Computed values

We ran r2SCAN+rVV10 on InBNP (P3m1) (remark: doubtful: so small a gap may close between the k-points) and found that its calculated band gap is 0.09 eV.
When ScGaAl2N4 (P-42m) ((001) biaxial strain, ε = +2.4%) is calculated with DFT-HSE06, the calculated band gap is 4.21 eV.
We ran HSEsol on ZnTe (F-43m) and found that its calculated band gap is 2.12 eV. When ZnTe (F-43m) is measured, the band gap is 2.3 eV (bulk).
We ran DFT-PBEsol on NiSi3P4 (I-42m) and found that its calculated band gap is 0.27 eV.
We ran DFT-HSE06 on c-BN (P = 8 GPa) and found that its calculated band gap is 5.98 eV. Experimentally, BN (zinc blende, F-43m) at ambient pressure has a band gap of 6.36 eV (8 K, luminescence excitation spectroscopy).
When half-Heusler TiPtGe (F-43m) is calculated with GLLB-SC, the calculated band gap is 1.47 eV.
When perovskite KZnF3 is calculated with HSE06@PBE, the calculated band gap is 6.29 eV.
When wurtzite GaN (P63mc) (-3% uniaxial strain along [0001], other dimensions held) is calculated with HSE06@PBE, the calculated band gap is 3.40 eV. In experiments on unstrained GaN (wurtzite, P63mc), the band gap is 3.4 eV (optical).
When Al3P2Sb (Imm2) is calculated with HSE06@PBE, the calculated band gap is 1.30 eV.
When ZnSe ((001) biaxial strain, ε = -2%) is calculated with HSE06@PBE, the calculated band gap is 2.40 eV. In the lab, unstrained ZnSe (F-43m) shows a band gap of 2.82 eV.
We ran HSE06@PBE on MgZn2S2Se (I-4m2) and found that its calculated band gap is 3.10 eV.
When MgZnO2 (R3m) (uniaxial [11-20] strain of +2.25%, laterally clamped) is calculated with GLLB-SC, the calculated band gap is 3.75 eV. Experimentally, Mg0.5Zn0.5O (alloy) has a band gap of 4.5 eV (film).
We ran HSE06@PBE on CuAu-ordered GaAlAs2 (P-4m2) and found that its calculated band gap is 1.78 eV.
We ran DFT (LDA) on rutile SnO2 (P42/mnm) ((001) biaxial strain, ε_∥ = -2.4%, ε_⊥ = 0) and found that its calculated band gap is 1.59 eV. Measurements on unstrained SnO2 (tetragonal, P42/mnm) find a band gap of 3.6 eV.
When beta-Si3N4 (initial structure: P63) is calculated with HSE06+D3(BJ), the calculated band gap is 5.78 eV. As measured, Si3N4 (amorphous) has a band gap of 5.0 eV (stoichiometric).
When GaP (P = 8 GPa) is calculated with DFT-PBEsol, the calculated band gap is 1.30 eV. Experiment gives GaP (zincblende, F-43m) at ambient pressure a band gap of 2.27 eV (300 K, indirect).